Benchmark for Hf2Ni (I4/mcm)

Volume: calculated: MACE-MPA-0 (machine-learned potential) 18.01 Å³/atom; DFT (PBE) 17.95 Å³/atom; SevenNet-l3i5 (machine-learned potential) 17.89 Å³/atom; DFT (r2SCAN) 17.72 Å³/atom; r2SCAN+rVV10 17.51 Å³/atom; SCAN+rVV10 17.03 Å³/atom; vdW-DF-cx 17.41 Å³/atom; DFT-LDA 16.65 Å³/atom; PET-OMat-S (machine-learned potential) 17.85 Å³/atom; r2SCAN+SOC 17.68 Å³/atom; SevenNet-0 (machine-learned potential) 17.89 Å³/atom; DFT (PBEsol) 17.26 Å³/atom; hybrid DFT (HSE06) 17.98 Å³/atom; HSE12s 18.01 Å³/atom | expt.: 17.95 Å³/atom (diffraction)
Band gap: calculated: TPSS 0.00 eV; r2SCAN+rVV10 0.00 eV; DFT (PBE) 0.00 eV; hybrid DFT (HSE06) 0.00 eV; vdW-DF-cx 0.00 eV; DFT-LDA 0.00 eV; TM 0.00 eV; DFT (PBEsol) 0.00 eV; DFT (r2SCAN) 0.00 eV; MS-PBEl 0.00 eV; WC 0.00 eV; PBEsol+DMFT 0.00 eV; SCAN+rVV10 0.00 eV; r2SCAN+SOC 0.00 eV | expt.: 0 eV (C16, a metal, no gap)
Superconducting temperature: calculated: PBEsol+SOC, by Allen and Dynes formula 0.41 K; PBEsol+SOC, by McMillan's formula 0.4 K; isotropic Eliashberg theory in PBEsol 1.6 K; anisotropic Eliashberg theory in PBEsol 1.7 K; PBEsol+SOC 0.33 K; DFT (r2SCAN) 0 K | expt.: 0.87 K (C16)
Lattice constant c: calculated: DFT (PBEsol) 5.139 Å; DFT (r2SCAN) 5.232 Å | expt.: 5.252 Å
Lattice constant a: calculated: DFT (r2SCAN) 6.362 Å; DFT (PBEsol) 6.349 Å | expt.: 6.405 Å (diffraction)